First-principles data

Compound; Symmetry; Case; Theory; Result; experiment
orthorhombic TaNb2N3 (tantalum niobium nitride); Amm2, No. 38; -; DFT-PBE; "lattice constant a 2.888 Å; unit-cell parameter b 2.958 Å; lattice constant c 15.37 Å; crystal density 10.34 g/cm³; mean NN distance 2.228 Å"; -
tetragonal MoWO6 (molybdenum tungsten oxide); P4mm, No. 99; (001) in-plane biaxial strain of -2.4%; DFT-PBE; "lattice constant a 5.203 Å; lattice constant c 4.270 Å; crystal density 5.399 g/cm³; mean NN distance 1.801 Å; minimum first-shell coordination distance d_min of W 1.743 Å; largest W–ligand distance in the first coordination shell 1.889 Å"; -
tetragonal HfWO4 (hafnium tungsten oxide); P4/mmm, No. 123; -1.5% uniaxial deformation along [001]; DFT-PBEsol; "lattice constant a 3.550 Å; lattice constant c 4.794 Å; crystal density 11.72 g/cm³; mean NN distance 2.125 Å; minimum first-shell coordination distance d_min of Hf 2.168 Å; largest Hf–ligand distance in the first coordination shell 2.168 Å"; -
monoclinic ZrWMo2Se2Te6; Pm, No. 6; pressure: 8 GPa; rev-vdW-DF2; "lattice constant a 6.002 Å; unit-cell parameter b 3.352 Å; lattice constant c 13.09 Å; crystal density 8.767 g/cm³; mean NN distance 2.637 Å; minimum first-shell coordination distance d_min of W 2.544 Å"; -
CsSnIBr2; P4/mmm; +2% uniaxial strain along [110]; DFT (r2SCAN); "lattice constant a 5.873 Å; lattice constant c 6.252 Å; crystal density 4.148 g/cm³; mean NN distance 3.205 Å; minimum first-shell coordination distance d_min of Sn 2.936 Å; largest Sn–ligand distance in the first coordination shell 3.126 Å"; -
Ba2CuTeSe6; I4/m; -; DFT (r2SCAN); "lattice constant a 6.751 Å; lattice constant c 12.61 Å; crystal density 5.429 g/cm³; mean NN distance 2.716 Å; minimum first-shell coordination distance d_min of Cu 2.391 Å; largest Cu–ligand distance in the first coordination shell 2.391 Å"; -
TiTaAl2; Cmmm; -; DFT-PBEsol; "lattice constant a 5.596 Å; unit-cell parameter b 8.155 Å; lattice constant c 2.813 Å; crystal density 7.316 g/cm³; mean NN distance 2.798 Å"; -
triclinic CuMnO2 (copper manganese oxide); P-1, No. 2; -; DFT (r2SCAN); "lattice constant a 2.878 Å; unit-cell parameter b 3.130 Å; lattice constant c 5.887 Å; crystal density 5.446 g/cm³; mean NN distance 1.855 Å; minimum first-shell coordination distance d_min of O 1.832 Å"; "a = 2.88 Å (2 K, neutron powder diffraction, on the paper's own axes); CuMnO2 (crednerite, C2/m): density 5.49 g/cm³ (calculated from cell)"